Crystal  Space group  System  Method  Remark  Result  experimental value
cesium calcium magnesium antimonide Cs2CaMgSb2  P-4m2  -  DFT (PBEsol)  doubtful  mean electronic relative permittivity 7.212; long-wavelength refractive index (mean over directions) 2.686  -
scandium indium niobium oxide ScInNb2O8  P2_1  2:2 superlattice  DFT (PBEsol)  -  mean electronic relative permittivity 5.949; long-wavelength refractive index (mean over directions) 2.439  -
NaLiB2C2  P-6m2  2:2 superlattice  DFT (PBEsol)  doubtful  mean electronic relative permittivity 9.920; long-wavelength refractive index (mean over directions) 3.150  -
MgAsP  C222  2:2 superlattice  SG4  doubtful  mean electronic relative permittivity 10.78; long-wavelength refractive index (mean over directions) 3.283  -
SnPbSb2O4ICl  Cm  2:2 superlattice  DFT (PBEsol)  -  mean electronic relative permittivity 6.899; long-wavelength refractive index (mean over directions) 2.627  -
CsKCAs2  C2/m  2 + 2 superlattice  DFT (PBEsol)  doubtful  mean electronic relative permittivity 4.456; long-wavelength refractive index (mean over directions) 2.111  -
rock-salt KBr  Fm-3m  -  r2SCAN+D4  -  mean electronic relative permittivity 2.459; long-wavelength refractive index (mean over directions) 1.568; birefringence (extraordinary less ordinary index) 0.000  electronic permittivity = 2.36 (NaCl structure, 290 K), refractive index = 1.559 (powder, at 589 nm, grain immersion)
CdHgC2N4  R-3m  1 + 1 superlattice  DFT (PBEsol)  -  mean electronic relative permittivity 5.491; long-wavelength refractive index (mean over directions) 2.343  -
strontium calcium oxide SrCaO2  P-3m1  3:3 superlattice  DFT (PBEsol)  -  mean electronic relative permittivity 3.892; long-wavelength refractive index (mean over directions) 1.973; birefringence (extraordinary less ordinary index) 0.003  -
KAgBr2  Pmmn  2 + 2 superlattice  DFT (PBEsol)  -  mean electronic relative permittivity 3.860; long-wavelength refractive index (mean over directions) 1.965  -
magnesium zinc selenide Mg3ZnSe4  P-43m  -  DFT (PBEsol)  -  mean electronic relative permittivity 5.298; onset of strong absorption (10 per μm) 3.214 eV; reflectance at 589 nm 21.26 %; refractive index at 589 nm 2.711; extinction coefficient at 589 nm 0.017; refractive index at 193 nm 2.262  -
scandium aluminate (ScAlO3)  Pm-3m  -  DFT (PBEsol)  -  mean electronic relative permittivity 6.565; long-wavelength refractive index (mean over directions) 2.562; birefringence (extraordinary less ordinary index) 0.000  -
Cs2CAs2  C2/m  -  r2SCAN+D3(BJ)  -  mean electronic relative permittivity 3.893; long-wavelength refractive index (mean over directions) 1.973  -
ZrSnSe2S2  C2  1:1 superlattice  DFT (PBEsol)  doubtful  mean electronic relative permittivity 7.172; long-wavelength refractive index (mean over directions) 2.678  -
In2BrCl  Pmmm  3:3 superlattice  DFT (PBEsol)  doubtful  mean electronic relative permittivity 6.876; long-wavelength refractive index (mean over directions) 2.622  -
lanthanum scandium aluminum oxide LaScAl2O6  P4/mmm  1:1 superlattice  DFT (PBEsol)  -  mean electronic relative permittivity 5.590; long-wavelength refractive index (mean over directions) 2.364  -